{"compound": "Ge5Pb3S3Se5", "system": "two-dimensional (2D) nanosheet, at the lattice parameters of Sn3Ge5S3Se5", "method": "optB88-vdW", "remark": "doubtful", "electron affinity (EA) [eV]": 4.4}
{"compound": "half-Heusler FeNbSb", "method": "SevenNet-l3i5 (machine-learned potential)", "polycrystalline P-wave velocity [km/s]": 5.529, "transverse wave speed c_T in a polycrystalline solid [km/s]": 2.751, "Debye temperature from elastic constants [K]": 352.5, "experimental value": "Debye temperature = 375 K (polycrystal, calorimetric, C/T vs T² fit below 11 K)"}
{"compound": "tetragonal KLaO6Sn2", "space_group": "P4/mmm, No. 123", "method": "SevenNet-l3i5 (machine-learned potential)", "atomic volume [Å³/atom]": 14}
{"compound": "orthorhombic ordered PdGe0.5Si0.5", "space_group": "Pmc21, No. 26", "method": "revTPSS", "remark": "doubtful: it includes the strain energy of another functional's geometry", "heat of formation [eV atom⁻¹]": -0.5}
{"compound": "tetragonal ordered ZrGe0.5Si0.5O4", "space_group": "I-4, No. 82", "system": "(100)-plane biaxial strain: -2%", "method": "rigid-ion Morse (force field)", "E_strained − E_unstrained [meV per atom]": 12.39, "⟨σ_∥⟩ (tension positive) [GPa]": -10.05}
{"compound": "hexagonal ReSe4Ti", "space_group": "P-6m2, No. 187", "method": "r²SCAN", "magnetic moment [Bohr magnetons per atom]": 0.1}
{"compound": "orthorhombic CoNiSi2Ti2", "space_group": "Amm2, No. 38", "system": "(010)-plane biaxial strain: +1.5%", "method": "GGA-PBEsol", "atomic volume [Å³/atom]": 13}
{"compound": "trigonal AlAs2In2Sb", "space_group": "P3m1, No. 156", "system": "under 2 GPa pressure", "method": "GGA-PBE", "remark": "without LO-TO splitting", "ω_max(Γ) [cm^-1]": 344}
{"compound": "CuPt-ordered In0.5Ga0.5As", "space_group": "R3m, No. 160", "method": "PBE+D3(BJ)", "remark": "doubtful: it includes the strain energy of another functional's geometry", "heat of formation [eV atom⁻¹]": -0.2}
{"compound": "CdZnSSe", "space_group": "P3m1", "system": "-1.2% uniaxial strain along [0001]", "method": "HSE06@PBE", "calculated band gap [eV]": 2.4, "experimental value": "Cd0.5Zn0.5S0.5Se0.5 (wurtzite, P63mc): band gap = 2.45 eV (film, 300 K, optical transmission)"}
{"compound": "tetragonal ordered Ba0.5Sr0.5TiO3", "space_group": "P4mm, No. 99", "system": "-1.2% uniaxial deformation along [100]", "method": "PET-OMAD-S (machine-learned potential)", "remark": "without LO-TO splitting", "ω_max(Γ) [cm^-1]": 745}
{"compound": "SiSn", "space_group": "F-43m", "method": "LDA+SOC", "remark": "doubtful: it includes the strain energy of another functional's geometry", "energy difference ΔE with respect to the R3m phase [meV per atom]": -33.61}
{"compound": "NbVSi2", "space_group": "Pmmm", "method": "GGA-PBEsol", "calculated band gap [eV]": 0.0}
{"compound": "Ta3W3N4", "space_group": "P4mm", "system": "+0.5% uniaxial strain along [110]", "method": "r²SCAN", "density of states N(E) averaged over approximately E_F ± 0.2 eV [states/eV per atom]": 0.275, "E_strained − E_unstrained [meV per atom]": 0.531, "uniaxial tensile stress (negative in compression) [GPa]": 3.046}
{"compound": "trigonal ordered CdS0.625Se0.375", "space_group": "P3m1, No. 156", "method": "GGA-PBEsol", "lowest zone-center optical phonon frequency (negative if imaginary) [cm^-1]": 18.11}
{"compound": "vacancy-ordered double perovskite Cl6Cs2Hf", "system": "(110)-plane biaxial strain: +1.5%", "method": "GGA-PBEsol", "E_strained − E_unstrained [meV per atom]": 0.639, "⟨σ_∥⟩ (tension positive) [GPa]": 0.307}
{"compound": "hexagonal HfMgSi", "space_group": "P63/mmc, No. 194", "method": "GGA-PBEsol", "density of states N(E) averaged over approximately E_F ± 0.2 eV [states/eV per atom]": 0.665, "G_VRH [GPa]": 56.28, "polycrystalline Young's modulus (Hill) [GPa]": 143.9, "C11 [GPa]": 166.7, "C12 [GPa]": 85.99, "C13 [GPa]": 68.84}
{"compound": "trigonal O2Ti", "space_group": "P3221, No. 154", "system": "(0001)-plane biaxial strain: +0.8%", "method": "PBE+D2", "atomic volume [Å³/atom]": 20, "experimental value": "unstrained O2Ti (P42/mnm): volume = 10.40 Å³/atom (diffraction)"}
{"compound": "cubic AsAu3", "space_group": "Pm-3m, No. 221", "method": "GGA-PBE", "density of states N(E) averaged over approximately E_F ± 0.2 eV [states/eV per atom]": 0.346}
{"compound": "cubic Ag2Br6Sn", "space_group": "Fm-3m, No. 225", "method": "GGA-PBEsol", "atomic volume [Å³/atom]": 29}
{"compound": "tetragonal PtRu", "space_group": "P4/mmm, No. 123", "system": "(001)-plane biaxial strain: -0.8%", "method": "rSCAN", "density of states N(E) averaged over approximately E_F ± 0.2 eV [states/eV per atom]": 1.303, "Fermi-surface average of v_F [10⁵ m/s]": 4.992}
{"compound": "fluorite-type SiO2", "space_group": "Fm-3m", "method": "GGA-PBE", "remark": "doubtful: it includes the strain energy of another functional's geometry", "ΔE vs. anatase [meV per atom]": 1006}
{"compound": "hexagonal AgLi2", "space_group": "P6/mmm, No. 191", "system": "at the lattice parameters of Li2Pt", "method": "WC", "ρ_0λ within the basal plane [10⁻¹⁶ Ω m²]": 9.107, "bulk resistivity × MFP, c direction [10⁻¹⁶ Ω m²]": 8.884}
{"compound": "Pt2CuIn", "space_group": "P4/mmm", "method": "DFT-LDA", "atomic volume [Å³/atom]": 15}
{"compound": "orthorhombic CuNi2Sn", "space_group": "Ama2, No. 40", "system": "(001)-plane biaxial strain: +1%", "method": "LDA (VWN)", "density of states N(E) averaged over approximately E_F ± 0.2 eV [states/eV per atom]": 0.592}
{"compound": "ferroelectric orthorhombic O2Zr", "system": "(001)-plane biaxial strain: -0.5%", "method": "GGA-PBEsol", "remark": "without LO-TO splitting", "ω_max(Γ) [cm^-1]": 719, "experimental value": "unstrained O2Zr (monoclinic, P21/c): highest zone-centre phonon = 753 cm⁻¹ (powder, Raman spectroscopy)"}
{"compound": "orthorhombic Ba2O9SrTi3", "space_group": "Pmm2, No. 25", "system": "-1.2% uniaxial deformation along [001]", "method": "rigid-ion Morse (force field)", "remark": "doubtful", "E_strained − E_unstrained [meV per atom]": 0.827, "uniaxial tensile stress (negative in compression) [GPa]": -1.777}
{"compound": "alpha-ClCs", "space_group": "Pm-3m, No. 221", "system": "under 2 GPa pressure", "method": "r²SCAN", "calculated band gap [eV]": 5.8, "experimental value": "ClCs (Pm-3m) at ambient pressure: band gap = 8.2 eV"}
{"compound": "trigonal ordered MoS0.5Se0.75Te0.75", "space_group": "P3m1, No. 156", "method": "PBE+D3(BJ)", "C44 [GPa]": 22.63, "Poisson's ratio (Hill)": 0.201}
{"compound": "tetragonal AsMo", "space_group": "I41md, No. 109", "system": "(001)-plane biaxial strain: +1%", "method": "PET-OMAD-S (machine-learned potential)", "atomic volume [Å³/atom]": 16}
{"compound": "orthorhombic ordered CrP0.5As0.5", "space_group": "Pmn21, No. 31", "system": "+1% uniaxial deformation along [010]", "method": "MACE-MPA-0 (machine-learned potential)", "E_strained − E_unstrained [meV per atom]": 0.791, "uniaxial tensile stress (negative in compression) [GPa]": 1.890}
{"compound": "trigonal AlAsGa2P2", "space_group": "P3m1, No. 156", "method": "GFN1-xTB (tight binding)", "bulk modulus B [GPa]": 65}